Computed values

## rhombohedral silver antimony disulfide (space group No. 160)
MACE-MPA-0 (machine-learned potential) results
cell volume per atom: 26.6 Å3/atom
observed: AgSbS2 (C2/c): volume = 23.17 Å³/atom (diffraction)

## trigonal Co2NiAl6 (space group No. 164)
SevenNet-0 (machine-learned potential) results
E_form: -0.45 eV atom⁻¹

## Nd2SbO2 (space group I4/mmm), -2% biaxial strain in the (110) plane
DFT (PBE) results
remark: doubtful: the cell may not be fully relaxed
cell length a: 3.943 angstrom
density ρ: 7.034 g/cm³
average nearest-neighbour interatomic distance: 2.541 angstrom
shortest Nd nearest-neighbour distance: 2.300 angstrom
longest Nd bond length in the first coordination shell: 2.300 angstrom
ε_⊥ (normal to the (110) plane): 0.828 %
observed: unstrained Nd2SbO2 (I4/mmm): a = 3.965 Å (single crystal, 293 K, single-crystal X-ray diffraction)

## tetragonal HfZrC2 (space group No. 123)
r2SCAN meta-GGA results
DOS near E_F (about ±0.2 eV): 0.118 states/eV per atom
arithmetic mean of the Voigt and Reuss shear moduli: 184.0 GPa
Young's modulus (Voigt–Reuss–Hill average): 440.2 GPa
C11: 481.8 GPa
C12: 129.4 GPa
C13: 111.5 GPa

## Ge2SSe, two-dimensional structure, uniaxial ε = +1% along the shortest lattice translation
LAK results
remark: doubtful
E_vac − E_VBM: 4.30 eV

## Pd2InP (space group Pmn21)
PET-OMAD-S (machine-learned potential) results
cell volume per atom: 16.4 Å3/atom

## orthorhombic Nb2CSi (space group No. 59), at 12 GPa
MS2 results
calculated bandgap energy: 0.00 eV

## cubic thallium manganese trifluoride (space group No. 221), uniaxial strain ∥ [001]: +2.25%
r²SCANh results
calculated bandgap energy: 3.83 eV

## cubic LaFeTe3 (space group No. 221)
SevenNet-l3i5 (machine-learned potential) results
E_form: -0.52 eV atom⁻¹

## cubic Ga3AlN4 (space group No. 215)
GFN1-xTB (tight binding) results
remark: without LO-TO splitting
maximum zone-center phonon frequency (no LO-TO splitting): 475 cm⁻¹

## FePd (space group R-3m), -1% biaxial strain in the (0001) plane
MEAM (force field) results
cell volume per atom: 13.6 Å3/atom

## orthorhombic TiV2NbO8 (space group No. 65)
DFT (PBEsol) results
net spin moment: 0.25 Bohr magnetons per atom